First-principles data

Crystal, Space group, System, Method, Remark, Result, experiment
orthorhombic PdPtSi2, "Pmc21, no. 26", -, PBE, -, a-axis lattice constant 3.551 Å; unit-cell parameter b 6.081 Å; c lattice constant 5.639 Å; D_calc 9.757 g cm⁻³; average nearest-neighbor distance 2.447 Å; minimum nearest-neighbour distance 2.428 Å, -
orthorhombic ordered Hf0.5Ti0.5Si2, "F222, no. 22", "neutral Si-on-Ti antisite, relative to the pure elements, supercell of 36 atoms", PET-OMAD-S (machine-learned potential), -, defect formation energy 3.6 eV, -
triclinic GaIn2Al3N6, "P1, no. 1", -, PBE, -, static dielectric constant ε0 11, -
cubic AlNi2Ti, "Fm-3m, no. 225", -, PBE, -, DOS within ~0.4 eV of EF 0.790 states/eV per atom, -
orthorhombic GaMg2AgS4, "Pmn21, no. 31", "Au replacing Ag, substituted fraction x = 1/4", PBEsol, -, substitutional energy 0.6 eV, -
InPb, C2/m, "(010) surface, 13.7 Å film", PBEsol, -, DOS within ~0.2 eV of EF 0.527 states/eV per atom, -
monoclinic GaInO3(100) surface, "C2/m, no. 12", t_film = 19.1 Å, PBEsol, -, theoretical min. direct gap 1.804 eV, "bulk GaInO3 (β-Ga2O3 type, C2/m): band gap 3.3 eV (approximate)"
rhombohedral Si2CGe, "R3m, no. 160", "Ga replacing Si (3-fold site), substituted fraction x = 1/14", PBEsol, -, a-axis lattice constant 3.419 Å; c lattice constant 17.88 Å; average of the 3 shortest interatomic distances from the doping site 2.182 Å; ΔV_atom/V_atom 2.888 %, -
orthorhombic ordered Hf0.75Zr0.25N(100) surface, "Imm2, no. 44", t_film = 4.8 Å, r2SCAN, -, DOS within ~0.2 eV of EF 0.618 states/eV per atom, -
thortveitite-type yttrium disilicate(110) surface, -, t_film = 10.8 Å, LDA, -, ionization potential (IP) 6.7 eV, -
HfSnO4, I41/amd, "V substituting for Hf, 1 in 4", PBEsol, -, theoretical largest gap near EF 1.100 eV; theoretical E_gap (HOMO-LUMO) 0.212 eV, -
fluorite-type lutetium dihydride(110) surface, "Fm-3m, no. 225", t_film = 14.2 Å, PBEsol, doubtful: it includes the strain energy of another functional's geometry, surface formation energy 1.4 J/m^2, -
hexagonal ordered Sn0.5Ge0.5(10-10) surface, "P63mc, no. 186", H-terminated 11.2 Å slab, PBEsol, -, CBM depth below vacuum 3.9 eV, -
hexagonal manganese bismuth (MnBi), "P63/mmc, no. 194", -, PBEsol, -, magnetic moment 1.7 μB/atom, saturation moment per atom 1.98 μB (low-temperature phase)
cubic ordered Al0.75Ga0.25Sb, "P-43m, no. 215", -, r2SCAN, -, G_Hill 33.17 GPa; Young's modulus E in the Hill approximation 83.00 GPa; ΔE_mix vs. F-43m GaSb and F-43m AlSb 2.843 meV atom⁻¹; VRH Poisson's ratio 0.251; empirical-model Hv 5.008 GPa; polycrystalline P-wave velocity 4.697 km/s, -
PtZrHf2S8, -, freestanding sheet, PBEsol, doubtful: the cell and its end members may not have kept one structure, mixing enthalpy ΔH_mix with respect to HfZrS4 and HfPtS4 in the same 2D structure 37.42 meV atom⁻¹, -
gamma-triphosphorus pentanitride, "Imm2, no. 44", "Ge replacing P (4-fold site), substituted fraction x = 1/12", r2SCAN, -, a-axis lattice constant 2.633 Å; unit-cell parameter b 12.95 Å; c lattice constant 4.452 Å; average of the 4 shortest interatomic distances from the doping site 1.791 Å; ΔV_atom/V_atom 1.952 %, -
gallium selenide (GaSe), -, "Pb replacing Ga in a sheet, at an equibiaxial in-plane strain of +2%, 1 of every 18 replaced", PBEsol, -, substitutional energy 1.6 eV, -
tantalum diselenide (TaSe2), -, "neutral Ta vacancy in a sheet, periodic cell with 36 atoms", r2SCAN, -, vacuum work function 5.0 eV, -
pyrite-type iridium oxide(001) surface, -, t_film = 12.2 Å, r2SCAN, -, DOS within ~0.2 eV of EF 0.747 states/eV per atom, -
rutile vanadium dioxide, "P42/mnm, no. 136", -, AM05, -, DOS within ~0.4 eV of EF 0.544 states/eV per atom; DOS spin polarization near EF 68.97 %; highest spin moment of any atom 0.977 Bohr magnetons, -
monoclinic WMo2NbTe8, "Pm, no. 6", -, LDA, -, theoretical bandgap energy 0.0 eV, -
Bi4AsTe4I, C2/m, "(010) surface, 8.7 Å film", LDA, -, CBM depth below vacuum 4.8 eV, -
Ni2Cu3, Immm, "(001) surface, 19.0 Å film", PBEsol, doubtful, DOS spin polarization near EF -51.02 %, -
Hf2CN, Pmmn, "(010) surface, 9.1 Å film", PW91, -, theoretical bandgap energy 0.0 eV, -
VNiSi, F-43m, "(110) surface, 3.9 Å film", PBE, -, vacuum work function 4.4 eV, -
hexagonal silica (SiO2), "P6422, no. 181", -, vdW-DF-cx, -, volume 14 A^3/atom, volume 13.23 Å³/atom (diffraction)
hexagonal diamond Sn, P63/mmc, "(0001) surface, 3.8 Å film, hydrogen-capped", LDA, -, CBM depth below vacuum 4.3 eV, -
tetragonal BeLiAs(100) surface, "P4/nmm, no. 129", t_film = 7.5 Å, PBE, -, surface formation energy 0.6 J/m^2, -
monoclinic SnSi2O6, "C2, no. 5", -, PBE, -, average ε∞ 2.753; orientationally averaged refractive index in the long-wavelength limit 1.659, -
defect chalcopyrite zinc indium selenide, -, "neutral In vacancy (site 2 of 2), referenced to the elemental phases, 35 atoms per supercell, biaxial ε∥ = -1% in (001)", PBE, -, defect formation energy 3.2 eV, -
monoclinic Ti2ScLuO7, "C2, no. 5", "vanadium replacing Ti, 25% V substitution", HSE06, -, theoretical E_gap (HOMO-LUMO) 2.840 eV; total spin moment per cell 1 Bohr magnetons; highest spin moment of any atom 0.937 Bohr magnetons, -